## Cd2 Hg1 S3 (P3m1)
PET-OMAD-S (machine-learned potential) results
volume: 24.9 Å³ per atom

## C2 Hf1 Si1 Ta2 (I4mm)
HSE06 results
calculated band gap: 0.00 eV

## Cr1 Ta4 (R-3m)
PBEsol results
density of states within about 0.2 eV of the Fermi level: 1.126 states/eV per atom

## F6 K2 Pb1 Sn1 (Pm)
HSE06+BSE results
binding energy of the lowest direct exciton: 1.066 eV
energy of the lowest bright exciton: 3.451 eV
refractive index at 589 nm with excitons: 1.889

## RuAsTe (P21/c)
GLLB-SC results
calculated smallest direct gap: 1.667 eV

## Rh3Ag2Sb (P-3m1), -1.2% biaxial strain in the (0001) plane
LDA results
density of states within about 0.2 eV of the Fermi level: 0.886 states/eV per atom

## Ir1 Mn1 Ni1 V1 (Pmmm)
LDA results
remark: doubtful
density of states within about 0.2 eV of the Fermi level: 0.920 states/eV per atom
mean Fermi velocity: 2.950 10⁵ m/s
spin polarisation near the Fermi level: 2.56 %
largest spin moment on one atom: 1.998 μB

## ScAgCuSn (F-43m)
HSE06 results
density of states within about 0.2 eV of the Fermi level: 0.279 states/eV per atom
mean Fermi velocity: 8.609 10⁵ m/s
shear modulus (Hill average): 27.72 GPa
Young's modulus (Hill average): 75.80 GPa
elastic constant C11: 108.6 GPa
elastic constant C12: 88.42 GPa

## Na1 Sb1 Se2 (R-3m)
HSE06 results
calculated smallest direct gap: 1.454 eV
experiment: Na1 Sb1 Se2 (Fm-3m): band gap 1.3 eV (298 K, approximate)

## MgCd4Se5 (I-4)
HSEsol results
calculated smallest direct gap: 1.750 eV

## Al3 Ga1 N4 (C2/m), under biaxial strain of -1.5% in the (001) plane
HSE06 results
calculated band gap: 4.62 eV
experiment: Al0.75Ga0.25N (alloy, wurtzite, P63mc): band gap 5.25 eV (film, 300 K, deep-UV photoluminescence)

## RuSe2 (C2/m), +3.6% shear strain between [001] and [010]
r2SCAN+D3(BJ) results
lowest optical phonon at the zone centre (negative if imaginary): 104.5 cm⁻¹

## beta-Be3N2
PBEsol results
remark: without LO-TO splitting
highest zone-center phonon frequency: 1108 cm⁻¹

## Ag2 S4 Sn1 Zn1 (Pc)
PBEsol+D3(BJ) results
mean electron effective mass: 0.12 electron masses

## chalcopyrite ZnGeP2 (I-42d), +1% biaxial strain parallel to (110), zero out-of-plane strain
LDA results
energy relative to the unstrained cell: 2.585 meV/atom
mean in-plane stress, positive in tension: 2.102 GPa

## In6AlN7 (I-4m2)
PET-MAD-S 1.6 (machine-learned potential) results
bulk modulus: 147 GPa